Simulation summary

NaCl-type HfC was studied in DFT (r2SCAN), where its E_f equals -1.1 eV atom⁻¹. In the lab, it shows a formation enthalpy of -52.3 kcal/mol (298 K).

CuP₂ in P2₁/c, #14 was studied in DFT-PBEsol, where its cell parameter a equals 5.737 Å, its lattice constant b equals 4.760 Å, its unit cell dimension c equals 7.432 Å and its angle between the a and c axes equals 112.79 °. In experiments on it, a = 5.8, b = 4.806, c = 7.526 Å (X-ray diffraction, on the paper's own axes).

Heusler LiPd2Ge in Fm-3m was studied in DFT-PBE, where its v_L equals 4.34 km s⁻¹, its transverse elastic wave velocity equals 1.88 km s⁻¹ and its Debye temperature (Θ_D) equals 246 K. In the lab, LiPd2Ge (Fm-3m) shows a Debye temperature of 244 K (from the heat capacity's T³ term, on a polycrystal).

UAs₂ in P4/nmm, #129 was studied in BEEF-vdW, where its average volume per atom equals 22 Å³/atom. When it is measured, the volume is 21.15 Å³/atom (diffraction).

Ti₃GeC₂ MAX phase was studied in HSEsol, where its magnetization M equals 0.0 μ_B/atom.

Ca3Al2Si3O12 in Ia-3d was studied in PBE0, where its E_f equals -3.2 eV atom⁻¹. When it is measured, the formation enthalpy is -6624.9 kJ/mol (grossularite, 298.15 K).

α-VIr in Cmmm was studied in SCAN, where its cell parameter a equals 5.702 Å, its lattice constant b equals 6.685 Å and its unit cell dimension c equals 2.799 Å. Measurements on it find a = 5.791, b = 6.756, c = 2.796 Å (diffraction, on the paper's own axes).

Within r2SCAN+D3, α-SnS in Pnma is found to have a v_L of 3.43 km s⁻¹, a transverse elastic wave velocity of 2.06 km s⁻¹ and a Debye temperature (Θ_D) of 229 K. When SnS (Pnma) is measured, the longitudinal speed of sound is 3715 m/s (ultrasonic pulse echo), the transverse speed of sound is 1701 m/s, or 1.701 km/s (ultrasonic pulse echo) and the Debye temperature is 300 K (orthorhombic layer, calorimetric, three-dimensional Debye fit over narrow temperature range).

Within r2SCANh, Ag2PdO2 in Immm (on the r2SCAN structure) is found to have a calculated smallest direct band-gap energy E_g,dir of 1.96 eV.

Within vdW-DF2, spinel-type K₂Cd(CN)₄ is found to have an average volume per atom of 25 Å³/atom. In the lab, K2Cd(CN)4 (Fd-3m) shows a volume of 24.06 Å³/atom (diffraction).

CuV₂S₄ in Fd3̄m, #227 was studied in PBE+D3, where its average volume per atom equals 16 Å³/atom.

Within rev-vdW-DF2, InCl₃ in C2/m, #12 is found to have a cell parameter a of 6.451 Å, a lattice constant b of 11.159 Å, a unit cell dimension c of 6.306 Å and an angle between the a and c axes of 109.52 °. Measurements on it find a = 6.415, b = 11.09, c = 6.292 Å (229.99 K, X-ray diffraction, on the paper's own axes).

Within PET-MAD (a learned potential that was trained on r2SCAN), at its own relaxed structure and not DFT's, Lu₅Sn₃ in P6₃/mcm, #193 is found to have an E_f of -0.7 eV atom⁻¹.

KSb₅S₈ in Pc, #7 was studied in revPBE (remark: it relaxed far from the starting structure), where its E_f equals -0.4 eV atom⁻¹.

GdMnO3 in Pnma was studied in revPBE, where its m_spin(Gd) equals 6.79 μB and its m_spin(Mn) equals 3.17 μB.

CuSe₃Br in Pmna, #53 was studied in r2SCAN+D4, where its average volume per atom equals 25 Å³/atom. In the lab, CuSe3Br (Pmna) shows a volume of 24.80 Å³/atom (diffraction).